Lattice constant c, by material and method

LuFe2O4 (R-3m)
- calculated, vdW-DF3-opt2: 25.11 Å
- calculated, r²SCAN+D4: 24.92 Å
- calculated, GGA-PBEsol: 24.69 Å
- calculated, rVV10: 25.43 Å
- calculated, r²SCAN: 24.92 Å
- calculated, GGA-PBE: 25.32 Å
- calculated, LDA: 24.49 Å
- calculated, BLYP: 25.8 Å
- expt.: 25.25 Å ((1,1)-type)
- expt.: 25.239 Å (polycrystal, laboratory XRD)
- expt.: 25.28 Å (diffraction)
- expt.: 25.227 Å (rhombohedral layered LuFe2O4, ceramic, hexagonal setting, X-ray diffraction)

Cu2MgSnSe4 (I-42m)
- calculated, GGA-PBEsol: 11.34 Å
- calculated, r²SCAN: 11.42 Å
- expt.: 11.435 Å (tetragonal)

La3CuSiSe7 (P63)
- calculated, r²SCAN: 6.13 Å
- calculated, HSE: 6.103 Å
- calculated, GGA-PBEsol: 6.035 Å
- expt.: 6.08 Å (hexagonal)
- expt.: 6.075 Å (hexagonal)

GdCu5 (P6/mmm)
- calculated, GGA-PBEsol: 4.023 Å
- expt.: 4.129 Å (X-ray diffraction)
- expt.: 4.102 Å (diffraction)
- expt.: 4.117 Å (diffraction)

MnB2 (P6/mmm)
- calculated, GGA-PBEsol: 2.882 Å
- expt.: 3.035 Å (C32)
- expt.: 3.037 Å (powder X-ray diffraction)

Ru2Ge3 (P-4c2)
- calculated, PBE+D3: 9.24 Å
- calculated, vdW-DF3-opt2: 9.309 Å
- calculated, revPBE: 9.391 Å
- calculated, r²SCAN: 9.275 Å
- calculated, LDA: 9.172 Å
- calculated, PBE0: 9.227 Å
- calculated, HSE: 9.23 Å
- calculated, GGA-PBE: 9.352 Å
- expt.: 9.184 Å (diffraction)

LiIrF6 (R-3)
- calculated, r²SCAN: 13.61 Å
- calculated, GGA-PBE: 13.71 Å
- calculated, GGA-PBEsol: 13.56 Å
- expt.: 13.626 Å (diffraction)

RbMnAs (P4/nmm)
- calculated, GGA-PBEsol: 11.33 Å
- expt.: 8.108 Å (288.3 K, neutron powder diffraction)
- expt.: 8.064 Å (diffraction)